At the PBEsol level, trigonal Ca2O3Sr (P-3m1) (at p = 4 GPa) (remark: without LO-TO splitting) shows a highest phonon wavenumber at q = 0 (without LO–TO splitting) of 511 cm⁻¹.

According to PBEsol, Hg4S3Se (Pmn21) has an incompressibility of 57 GPa.

At the PBEsol level, CaInP (P3m1) (remark: without LO-TO splitting) shows a highest phonon wavenumber at q = 0 (without LO–TO splitting) of 259 cm⁻¹.

According to HSE06, rhombohedral Cd3Te4Zn (R3m) has a calculated min. direct gap of 1.569 eV.

According to LDA, cubic Co3NbS4 (P-43m) (remark: not the ground state; doubtful: it includes the strain energy of another functional's geometry) has a formation energy per atom of -0.48 eV atom⁻¹.

At the GW (G₀W₀@HSE06) level, rhombohedral BiKO6Sc2 (R3) (at p = 8 GPa) shows a calculated E_gap of 3.69 eV.

According to PBEsol+D4, Mg3HgS4 (P-43m) (+3% biaxial strain in the (110) plane, other dimensions held) has a calculated min. direct gap of 1.695 eV.

At the PBEsol level, tetragonal CaCl8Sr3 (I4/mmm) shows a Voigt–Reuss–Hill shear modulus of 14.33 GPa, a polycrystalline Young's modulus (Hill) of 38.33 GPa, a C11 of 77.68 GPa, a C12 of 20.27 GPa and a C13 of 20.18 GPa.

According to r2SCAN, shcherbinaite (O5V2) (remark: without LO-TO splitting) has a highest phonon wavenumber at q = 0 (without LO–TO splitting) of 1055 cm⁻¹. Experiment gives O5V2 (Pmmn) a highest zone-centre phonon of 996 cm⁻¹ (layered O5V2 (PDF 41-1426), powder, operando Raman spectroscopy).

According to DD-PBE0, CsMg4PAs2 (P4/mmm) (+1% biaxial strain in the (100) plane) has a calculated E_gap of 2.19 eV.

According to r2SCAN, tetragonal AsGa2N (P-4m2) has a volume per atom of 16.3 Å³/atom.

At the PBEsol level, tetragonal B3CNi8 (P422) shows a C33 of 378.1 GPa, a C44 of 65.77 GPa, a Poisson's ratio (Voigt–Reuss–Hill average) of 0.349, a longitudinal acoustic velocity (polycrystalline average) of 6.943 km/s, a polycrystalline transverse sound velocity of 3.339 km/s and an elastic Debye temperature θ_D of 548.8 K.